When tetragonal ordered Cd0.5Zn0.5Cl2 in I-4 (-1% biaxial strain in the (100) plane) is calculated with PBEsol, the unit cell dimension c is 10.43 Å, the volumetric mass density is 3.207 g/cm³, the mean distance to the closest neighbouring atom is 2.298 Å, the shortest Zn nearest-neighbour distance is 2.263 Å and the maximum first-shell bond length around zinc is 2.264 Å. We ran PBE on tetragonal Li4Cu2GeSb in P-4m2 (+3.6% biaxial strain in the (100) plane) and found that its unit cell dimension c is 6.455 Å, its volumetric mass density is 4.703 g/cm³, its mean distance to the closest neighbouring atom is 2.630 Å, its shortest Ge nearest-neighbour distance is 2.568 Å, its maximum first-shell bond length around germanium is 2.691 Å and its strain perpendicular to the (100) plane is -1.301 %. We ran PBE+D3(BJ) on rhombohedral PbSiP2 in R3m (-0.8% biaxial strain in the (0001) plane) (remark: doubtful) and found that its unit cell dimension c is 25.32 Å. We ran PBEsol on CsKBrI in P4mm (+1% biaxial strain in the (100) plane) and found that its unit cell dimension c is 7.543 Å, its volumetric mass density is 3.333 g/cm³, its mean distance to the closest neighbouring atom is 3.409 Å, its shortest Cs nearest-neighbour distance is 3.547 Å, its maximum first-shell bond length around cesium is 3.786 Å and its strain perpendicular to the (100) plane is -0.855 %. We ran PBEsol on Hf5TiN6 in P4/mmm (+1% uniaxial strain along [100]) and found that its unit cell dimension c is 13.38 Å, its volumetric mass density is 12.77 g/cm³, its mean distance to the closest neighbouring atom is 2.196 Å, its shortest Hf nearest-neighbour distance is 2.137 Å, its maximum first-shell bond length around hafnium is 2.287 Å and its average Poisson strain is -0.285 %. We ran rev-vdW-DF2 on hexagonal FeNbSe4 in P-6m2 (+0.75% uniaxial strain along [11-20]) and found that its unit cell dimension c is 12.21 Å, its volumetric mass density is 6.318 g/cm³, its mean distance to the closest neighbouring atom is 2.508 Å, its shortest Fe nearest-neighbour distance is 2.423 Å, its maximum first-shell bond length around iron is 2.428 Å and its average Poisson strain is -0.181 %. When D022 NbPd3 in I4/mmm (+1.2% biaxial strain in the (100) plane) is calculated with r²SCAN, the unit cell dimension c is 8.125 Å, the volumetric mass density is 11.08 g/cm³, the mean distance to the closest neighbouring atom is 2.757 Å, the shortest Pd nearest-neighbour distance is 2.757 Å, the maximum first-shell bond length around palladium is 2.841 Å and the strain perpendicular to the (100) plane is -1.508 %. Experiment gives unstrained NbPd3 (I4/mmm) a = 3.87, c = 7.96 Å (diffraction). We ran PBE+D3(BJ) on trigonal tellurium (-1.5% biaxial strain in the (10-10) plane) and found that its unit cell dimension c is 5.874 Å, its volumetric mass density is 6.759 g/cm³, its mean distance to the closest neighbouring atom is 2.903 Å, its shortest Te nearest-neighbour distance is 2.901 Å, its maximum first-shell bond length around tellurium is 2.908 Å and its strain perpendicular to the (10-10) plane is 1.876 %. Experiment gives unstrained Te (hexagonal, P3121) a = 4.45, c = 5.92 Å. Experiment gives unstrained Te (metallic, P3121) a density of 6.25 g/cm³ (293 K). When tetragonal Nb4TiN5 in I4/mmm (+1% biaxial strain in the (100) plane) is calculated with r²SCAN, the unit cell dimension c is 22.38 Å, the volumetric mass density is 7.644 g/cm³, the mean distance to the closest neighbouring atom is 2.156 Å, the shortest N nearest-neighbour distance is 2.062 Å, the maximum first-shell bond length around nitrogen is 2.307 Å and the strain perpendicular to the (100) plane is -0.797 %. We ran r²SCAN on Al2NP in R3m (+0.8% uniaxial strain along [1-100]) and found that its unit cell dimension c is 17.35 Å, its volumetric mass density is 2.723 g/cm³, its mean distance to the closest neighbouring atom is 2.027 Å, its shortest Al nearest-neighbour distance is 1.897 Å, its maximum first-shell bond length around aluminum is 2.085 Å and its average Poisson strain is -0.183 %. When tetragonal TaNbS2F4 in P4/mmm (-3% uniaxial strain along [100]) is calculated with PBEsol, the unit cell dimension c is 9.359 Å, the volumetric mass density is 4.605 g/cm³, the mean distance to the closest neighbouring atom is 2.070 Å, the shortest Nb nearest-neighbour distance is 1.965 Å, the maximum first-shell bond length around niobium is 2.030 Å and the average Poisson strain is 0.180 %. When tetragonal ordered Mo0.5W0.5S3 in P4mm is calculated with PBE (remark: doubtful), the unit cell dimension c is 6.594 Å. We ran PBE+D3(BJ) on CaHg2Sb2 in I4/mmm (remark: doubtful) and found that its unit cell dimension c is 16.25 Å. When hexagonal Pt6Au5Zn in P-6m2 (-1.6% biaxial strain in the (10-10) plane) is calculated with PBEsol, the unit cell dimension c is 27.57 Å, the volumetric mass density is 19.91 g/cm³, the mean distance to the closest neighbouring atom is 2.701 Å, the shortest Pt nearest-neighbour distance is 2.584 Å, the maximum first-shell bond length around platinum is 2.874 Å and the strain perpendicular to the (10-10) plane is 1.625 %. We ran PBEsol on trigonal CaZn2P2 in P-3m1 (+3% biaxial strain in the (10-10) plane) and found that its unit cell dimension c is 6.937 Å, its volumetric mass density is 3.990 g/cm³, its mean distance to the closest neighbouring atom is 2.508 Å, its shortest P nearest-neighbour distance is 2.403 Å, its maximum first-shell bond length around phosphorus is 2.542 Å and its strain perpendicular to the (10-10) plane is -1.442 %. In the lab, unstrained CaZn2P2 (trigonal P-3m1 Zintl phase) shows a = 4.038, c = 6.836 Å (powder X-ray diffraction refinement). When Li6NBr3 in I4/m (-4.5% uniaxial strain along [100]) is calculated with PBE, the unit cell dimension c is 9.054 Å, the volumetric mass density is 2.794 g/cm³, the mean distance to the closest neighbouring atom is 2.147 Å, the shortest Li nearest-neighbour distance is 1.908 Å, the maximum first-shell bond length around lithium is 1.923 Å and the average Poisson strain is 1.046 %. When tetragonal ordered Cd0.5Hg0.5O in P4/mmm (+2.25% uniaxial strain along [100]) is calculated with PBEsol, the unit cell dimension c is 4.720 Å, the volumetric mass density is 10.43 g/cm³, the mean distance to the closest neighbouring atom is 2.360 Å, the shortest Cd nearest-neighbour distance is 2.360 Å, the maximum first-shell bond length around cadmium is 2.413 Å and the average Poisson strain is -0.865 %. We ran PBE on rhombohedral Mg2TiGeO6 in R3 (-0.8% biaxial strain in the (10-10) plane) and found that its unit cell dimension c is 13.81 Å, its volumetric mass density is 4.318 g/cm³, its mean distance to the closest neighbouring atom is 1.911 Å, its shortest Mg nearest-neighbour distance is 2.037 Å, its maximum first-shell bond length around magnesium is 2.199 Å and its strain perpendicular to the (10-10) plane is 0.576 %. We ran PBEsol on tetragonal BaSrHf2O6 in P4/mmm (+1% biaxial strain in the (100) plane) and found that its unit cell dimension c is 8.332 Å, its volumetric mass density is 7.896 g/cm³, its mean distance to the closest neighbouring atom is 2.236 Å, its shortest Ba nearest-neighbour distance is 2.925 Å, its maximum first-shell bond length around barium is 2.982 Å and its strain perpendicular to the (100) plane is -0.441 %. When GeSi4 in R3m (-1% biaxial strain in the (10-10) plane) is calculated with PBEsol, the unit cell dimension c is 46.93 Å, the volumetric mass density is 3.038 g/cm³, the mean distance to the closest neighbouring atom is 2.345 Å, the shortest Ge nearest-neighbour distance is 2.369 Å, the maximum first-shell bond length around germanium is 2.383 Å and the strain perpendicular to the (10-10) plane is 0.555 %. When Sn2FeNbO6 in P4/mmm is calculated with PBEsol (remark: doubtful), the unit cell dimension c is 7.794 Å and the shortest Fe nearest-neighbour distance is 1.917 Å. When rhombohedral AlH3 (alane) in R-3c (-1.5% biaxial strain in the (10-10) plane) is calculated with PBEsol, the unit cell dimension c is 11.59 Å, the volumetric mass density is 1.604 g/cm³, the mean distance to the closest neighbouring atom is 1.716 Å, the shortest Al nearest-neighbour distance is 1.714 Å, the maximum first-shell bond length around aluminum is 1.722 Å and the strain perpendicular to the (10-10) plane is 0.362 %. In the lab, unstrained AlH3 (R-3c) shows a = 4.449, c = 11.804 Å (powder) and a density of 1.42 g/cm³. When tetragonal YSi2TaO8 in I-4m2 (-1% uniaxial strain along [100]) is calculated with PBE, the unit cell dimension c is 6.003 Å, the volumetric mass density is 5.603 g/cm³, the mean distance to the closest neighbouring atom is 1.727 Å, the shortest Ta nearest-neighbour distance is 2.090 Å, the maximum first-shell bond length around tantalum is 2.194 Å and the average Poisson strain is 0.164 %. We ran PBE on rhombohedral TiSi4C5 in R3m (+2.4% biaxial strain in the (11-20) plane) and found that its unit cell dimension c is 39.88 Å, its volumetric mass density is 3.193 g/cm³, its mean distance to the closest neighbouring atom is 1.929 Å, its shortest Ti nearest-neighbour distance is 2.009 Å, its maximum first-shell bond length around titanium is 2.131 Å and its strain perpendicular to the (11-20) plane is -0.848 %.